- DyB3O6 [C2/c]: HSE06 (remark: 4f levels left out) calculated band gap 7.63 eV
- tetragonal FLiSSr [P4/nmm, tetragonal]: HSEsol calculated band gap 4.60 eV
- VIrSb [F-43m]: r2SCAN calculated band gap 0.00 eV
- Ni3TeO6 [R3]: HSE06 calculated band gap 3.20 eV [expt.: optical gap 2.6 eV (roughly, the onset of strong interband transitions, at 4.2 and 300 K, from optical transmittance, on a single crystal)]